Calculated properties

## TiCu (space group R-3m)
EAM (force field) results
remark: doubtful: it relaxed to a cell whose proportions differ from the given one's by over 8%; without LO-TO splitting
highest Γ-point phonon frequency: 283 cm-1

## ordered In₀.₅Ga₀.₅P₀.₅As₀.₅ (space group R3m, #160), -0.75% isotropic strain within the (0001) plane
LDA results
remark: without LO-TO splitting
highest Γ-point phonon frequency: 325 cm-1

## TiSi (space group Cmmm), +1% uniaxial strain along [100]
PBE results
remark: without LO-TO splitting
highest Γ-point phonon frequency: 350 cm-1

## FeSi-type RuSi (space group P2₁3, #198), -0.75% isotropic strain within the (001) plane
CHGNet 0.3.0 (machine-learned potential) results
remark: without LO-TO splitting
highest Γ-point phonon frequency: 250 cm-1

## AlCl3, sheet, -1% biaxial strain in its plane
r2SCAN results
remark: without LO-TO splitting
highest Γ-point phonon frequency: 502 cm-1

## rock-salt InP
LDA results
remark: without LO-TO splitting
highest Γ-point phonon frequency: 175 cm-1
experiment: InP (zinc blende (B3), F-43m): highest zone-centre phonon = 306.9 cm⁻¹ (confocal micro-Raman)

## Mg4CaO5 (space group Immm)
LDA results
remark: without LO-TO splitting
highest Γ-point phonon frequency: 642 cm-1

## MoSeTe, nanosheet, +1.5% uniaxial strain along the shortest lattice vector
Stillinger-Weber (force field) results
remark: without LO-TO splitting
highest Γ-point phonon frequency: 379 cm-1

## InAl2BAs4 (space group R3m)
PET-MAD-S 1.6 (machine-learned potential) results
remark: without LO-TO splitting
highest Γ-point phonon frequency: 624 cm-1

## cubic perovskite BiKO₃
BLYP results
remark: without LO-TO splitting
highest Γ-point phonon frequency: 439 cm-1

## ordered Ge₀.₅Si₀.₅CrS₃ (space group R3, #146)
rVV10 results
remark: not the ground state; without LO-TO splitting
highest Γ-point phonon frequency: 488 cm-1

## rock-salt InN (space group Fm-3m)
PBEsol results
remark: without LO-TO splitting
highest Γ-point phonon frequency: 277 cm-1
experiment: InN (F-43m): highest zone-centre phonon = 457 cm⁻¹ (film, Raman scattering)

## As₂N₂Zn₄Zr (space group P4/mmm, #123)
MACE-MPA-0 (machine-learned potential) results
remark: without LO-TO splitting
highest Γ-point phonon frequency: 513 cm-1

## HfSSe (space group C2/m)
rev-vdW-DF2 results
remark: without LO-TO splitting
highest Γ-point phonon frequency: 305 cm-1

## intermetallic YHf₂Nb (space group Pmm2, #25)
PET-OMAD-S (machine-learned potential) results
remark: without LO-TO splitting
highest Γ-point phonon frequency: 160 cm-1

## ScGaGeSiO7 (space group P1)
r2SCAN results
remark: without LO-TO splitting
highest Γ-point phonon frequency: 1075 cm-1